DFT results

At the LAK level, PbSi3C4 [P3m1] shows a computed energy band gap of 1.08 eV.

According to RPBE, C14 Laves phase TiFe$_{2}$ [P6$_{3}$/mmc, No. 194] (remark: doubtful) has a computed energy band gap of 0.00 eV.

According to hybrid DFT (HSE06), In$_{2}$AlP$_{3}$ [P3m1, No. 156] (uniaxial strain ∥ [0001]: -1.6%) has a computed energy band gap of 2.01 eV.

At the TPSS level, Pb$_{2}$TiSnO$_{6}$ [P4/mmm, No. 123] shows a computed energy band gap of 2.26 eV.

At the DFT (PBE) level, BaAu$_{2}$PbO$_{4}$ [C2/m, No. 12] (+1.5% (001) biaxial strain, out-of-plane dimension fixed) shows a computed energy band gap of 0.00 eV.

Measurements on Ga2AlN3 (alloy, P63mc) find a band gap of 4.09 eV (film, photoluminescence peak). At the PBE0@PBE level, Ga2AlN3 [P3m1] shows a computed energy band gap of 4.29 eV.

According to DFT-LDA, Pt$_{2}$AgNiSi$_{4}$ [Pm, No. 6] has a computed energy band gap of 0.00 eV.

At the DFT (PBE) level, Ti$_{2}$Mo$_{2}$CN$_{3}$ [Imm2, No. 44] ([001], [100] shear strain component = +2.25%) shows a computed energy band gap of 0.00 eV.

According to GW (G₀W₀@PBEsol), AlBNP [P3m1, No. 156] has a computed energy band gap of 2.09 eV.

According to DFT (PBEsol), GaBPAs [R3m, No. 160] has a computed energy band gap of 0.57 eV.

Experiment gives unstrained HfO2 (monoclinic, P21/c) a band gap of 5.7 eV. According to HSE06@PBE, monoclinic HfO$_{2}$ [P2$_{1}$/c, No. 14] (+2% (001) biaxial strain, out-of-plane dimension fixed) has a computed energy band gap of 5.78 eV.

At the HSE06@PBE level, Hf$_{3}$Si$_{3}$N$_{8}$ [P$\bar{6}$, No. 174] shows a computed energy band gap of 3.57 eV.

At the HSE06@PBE level, dolomite-type MgCdC$_{2}$O$_{6}$ ([1$\bar{1}$00], [0001] shear strain component = +5.4%) shows a computed energy band gap of 5.33 eV.

At the PBE0@PBE level, a sheet of Zn$_{2}$PCl shows a computed energy band gap of 1.84 eV.

At the DFT-LDA level, TlAlSb2 [P-4m2] (+3% shear strain between [100] and [001]) shows a computed energy band gap of 0.00 eV.

When unstrained LiGaO2 (orthorhombic, Pna21) is measured, the band gap is 5.6 eV. At the DFT (PBE) level, beta-LiGaO$_{2}$ ((010) in-plane biaxial strain of +0.5%) shows a computed energy band gap of 3.17 eV.